Simulation summary

Formula & Space group & System & Theory & Remark & Result & experiment \\
\hline
HfO$_{2}$ (Pca2₁) doped with Ce at 3.12% of the cation sublattice & - & zero stress, one Hf$_{31}$CeO$_{64}$ special quasirandom structure (SQS) & HSE06 & not checked against measurements & lattice constant a 5.255 Å; lattice constant b 5.047 Å; lattice constant c 5.075 Å & - \\
polar Pca2₁ phase of HfO$_{2}$ with 6.25 cat.% La and 6.25 cat.% Nb & - & (001) growth plane, 0% biaxial strain, disorder represented by a single quasi-random Hf$_{28}$La$_{2}$Nb$_{2}$O$_{64}$ supercell & PBEsol & not checked against measurements & lattice constant a 5.252 Å; lattice constant b 5.056 Å; lattice constant c 5.078 Å & - \\
HfO$_{2}$ (Pca2₁) doped with Ti at 6.25% of the cation sublattice & - & (001) growth plane, +1% biaxial strain, disorder represented by a single quasi-random Hf$_{30}$Ti$_{2}$O$_{64}$ supercell & PBEsol & not checked against measurements & lattice constant a 5.271 Å; lattice constant b 5.049 Å; lattice constant c 5.001 Å & - \\
rutile TiO2 with 2 Y for Ti and 1 O vacancy in 24 formula units & - & lowest arrangement found, stress-free, space group P1, the ideal rutile cell's axes a ≤ b & LDA & not checked against measurements; the rutile cell can't hold a distortion that may lower it & lattice constant a 4.597 Å; lattice constant b 4.599 Å; lattice constant c 2.981 Å; volume per formula unit 31.49 Å³; largest deviation of a cell angle from 90° 2.0 degrees & - \\
wurtzite GaN with 8.33% Lu on the cation sublattice & - & (0001) growth plane, +3% biaxial strain, disorder represented by a single quasi-random Ga$_{44}$Lu$_{4}$N$_{48}$ supercell & r2SCAN+rVV10 & not checked against measurements & lattice constant a 3.318 Å; lattice constant c 5.105 Å & - \\
D022 NbNi$_{3}$ & - & - & PBEsol & - & lattice constant a 3.592 Å; lattice constant c 7.387 Å & a = 3.624, c = 7.406 Å (γ'' (body-centred tetragonal)) \\
hexagonal wurtzite Al$_{0.75}$Sc$_{0.25}$N with 2.08% anion-site As doping & - & zero stress, one Al$_{36}$Sc$_{12}$N$_{47}$As special quasirandom structure (SQS) & LDA & not checked against measurements & lattice constant a 3.223 Å; lattice constant c 4.956 Å & - \\
cubic rocksalt (B1) AlN with 50% erbium substitution on the cation sublattice & - & zero stress, one Al$_{24}$Er$_{24}$N$_{48}$ special quasirandom structure (SQS) & LDA & not checked against measurements & lattice constant a 4.492 Å & - \\
zincblende AlN with 33.3% Y cation substitution & - & zero stress, one Al$_{32}$Y$_{16}$N$_{48}$ special quasirandom structure (SQS) & LDA & not checked against measurements & lattice constant a 4.613 Å & - \\
CaNi12B6 & R-3m & - & r2SCAN & - & lattice constant a (hexagonal axes) 9.449 Å; lattice constant c (hexagonal axes) 7.325 Å & - \\
B3-type GaN with cation-site occupancies of 8.33% Ca and 8.33% Zr & - & zero stress, one Ga$_{40}$Ca$_{4}$Zr$_{4}$N$_{48}$ special quasirandom structure (SQS) & r2SCAN & not checked against measurements & lattice constant a 4.600 Å & - \\
germanium-doped, cation-deficient AlN, hexagonal BN-like polymorph with planarity enforced, 18.8% dopant and 6.25% compensating vacancies on cation sites & - & zero stress, one Al$_{36}$Ge$_{9}$N$_{48}$ special quasirandom structure (SQS) & r2SCAN+rVV10 & not checked against measurements & lattice constant a 3.278 Å; lattice constant c 4.230 Å & - \\
half-Heusler MgPtSb & F$\bar{4}$3m & - & r2SCAN & - & lattice constant a 6.2919 Å & a = 6.263 Å (filled zincblende type) \\
layered hexagonal (held flat) GaN with Sc on 16.7% of the cation sites & - & clamped to the wurtzite phase's (0001) plane at +2% biaxial strain, one quasi-random Ga40Sc8N48 cell & r2SCAN+rVV10 & not checked against measurements & lattice constant a 3.300 Å; lattice constant c 4.769 Å & - \\
lead-doped TiO$_{2}$ anatase (1 Pb in place of titanium and 1 vacant oxygen site in 12 formula units) & - & lowest-energy configuration found, zero stress, space group P1, axes of the ideal anatase cell with a ≤ b & PBEsol & not checked against measurements; the anatase cell is partly reconstructed & lattice constant a 3.481 Å; lattice constant b 3.725 Å; lattice constant c 10.835 Å; volume per formula unit 35.10 Å³; largest deviation of a cell angle from 90° 2.5 degrees & - \\
wurtzite AlN with 16.7% Gd on the cation sublattice & - & (0001) growth plane, +3% biaxial strain, disorder represented by a single quasi-random Al$_{40}$Gd$_{8}$N$_{48}$ supercell & r2SCAN & not checked against measurements & lattice constant a 3.329 Å; lattice constant c 4.997 Å & - \\
Ga-doped rutile TiO$_{2}$ with 2 Ga replacing Ti and 1 O vacancy per 8 formula units & - & most stable arrangement found, (001)-oriented film, -2% in-plane biaxial strain, P1 symmetry, axes of the ideal rutile cell, a ≤ b & PBEsol & not checked against measurements & lattice constant a 4.501 Å; lattice constant b 4.505 Å; lattice constant c 3.012 Å; volume per formula unit 30.52 Å³; largest deviation of a cell angle from 90° 1.9 degrees & - \\
layered hexagonal (held flat) Al0.83Sc0.17N with compensating vacancies on 2.08% of the cation sites and compensating vacancies on 2.08% of the N sites & - & stress-free, one quasi-random Al39Sc8N47 cell & r2SCAN & - & lattice constant a 3.356 Å; lattice constant c 4.250 Å & - \\
wurtzite Ga0.75Sc0.25N with Gd on 16.7% of the cation sites & - & stress-free, one quasi-random Ga28Sc12Gd8N48 cell & PBEsol & not checked against measurements & lattice constant a 3.394 Å; lattice constant c 5.222 Å & - \\
polar orthorhombic (Pca21) Hf0.5Zr0.5O2 & - & (001) film at 0% biaxial strain, one quasi-random Hf16Zr16O64 cell & LDA & not checked against measurements & lattice constant a 5.198 Å; lattice constant b 4.997 Å; lattice constant c 5.014 Å & - \\
(Mg, O)-codoped zb-GaN (Mg on 2.08% of cation sites, O on 2.08% of anion sites) & - & zero stress, one Ga$_{47}$MgN$_{47}$O special quasirandom structure (SQS) & r2SCAN+rVV10 & not checked against measurements & lattice constant a 4.493 Å & - \\
rock salt GaN with Be on 12.5% of the cation sites and compensating vacancies on 4.17% of the N sites & - & stress-free, one quasi-random Ga42Be6N46 cell & LDA & not checked against measurements & lattice constant a 4.195 Å & - \\
TiPt$_{8}$ intermetallic & I4/mmm & - & PBEsol & - & lattice constant a 8.3024 Å; lattice constant c 3.8902 Å & a = 8.312, c = 3.897 Å (diffraction) \\
perovskite SrTiO3 with 1 In for Ti and 1 Ta for Ti in 4 formula units & - & lowest arrangement found, stress-free, space group P1, pseudocubic axes a ≤ b ≤ c & PBEsol & not checked against measurements & lattice constant a 3.968 Å; lattice constant b 3.978 Å; lattice constant c 3.982 Å; volume per formula unit 62.87 Å³; mean bond angle at the anions that join octahedra 163.2 degrees; largest deviation of a cell angle from 90° 0.2 degrees & - \\
BaPd intermetallic & Cmcm & lattice constants a < c < b & r2SCAN & - & lattice constant a 4.426 Å; lattice constant b 11.837 Å; lattice constant c 4.676 Å & - \\
polar orthorhombic (Pca21) ZrO2 with Y on 12.5% of the cation sites and Mo on 6.25% of the cation sites & - & stress-free, one quasi-random Zr26Y4Mo2O64 cell & r2SCAN+rVV10 & not checked against measurements & lattice constant a 5.307 Å; lattice constant b 5.093 Å; lattice constant c 5.110 Å & - \\
layered hexagonal polymorph of AlN (kept unbuckled) with indium on 25% of all metal sites and every other basal plane left dopant-free & - & σ = 0, Al$_{36}$In$_{12}$N$_{48}$ supercell & LDA & not checked against measurements & lattice constant a 3.387 Å; lattice constant c 4.377 Å & - \\
wurtzite BeO with 8.33% Zn on the cation sublattice & - & zero stress, one Be$_{44}$Zn$_{4}$O$_{48}$ special quasirandom structure (SQS) & LDA & not checked against measurements & lattice constant a 2.712 Å; lattice constant c 4.400 Å & - \\
HfO$_{2}$ (polar orthorhombic, Pca2_1) co-doped with La on 3.12% and Al on 3.12% of cation sites, with charge-compensating vacancies on 1.56% of the O sublattice & - & zero stress, one Hf$_{30}$LaAlO$_{63}$ special quasirandom structure (SQS) & PBEsol & not checked against measurements & lattice constant a 5.228 Å; lattice constant b 5.008 Å; lattice constant c 5.061 Å & - \\
CaCdSn & P-62m & - & r2SCAN & - & lattice constant a 7.661 Å; lattice constant c 4.690 Å & a = 7.627, c = 4.7 Å (single crystal, powder XRD) \\
polar orthorhombic (Pca21) ZrO2 with Yb on 18.8% of the cation sites and compensating vacancies on 4.69% of the O sites & - & stress-free, one quasi-random Zr26Yb6O61 cell & HSE06 & not checked against measurements; the polar phase is strongly distorted & lattice constant a 5.235 Å; lattice constant b 5.121 Å; lattice constant c 5.140 Å & - \\
layered hexagonal (held flat) AlN with Sc on 16.7% of the cation sites & - & clamped to the wurtzite phase's (0001) plane at -1% biaxial strain, one quasi-random Al40Sc8N48 cell & PBEsol & not checked against measurements & lattice constant a 3.155 Å; lattice constant c 4.482 Å & - \\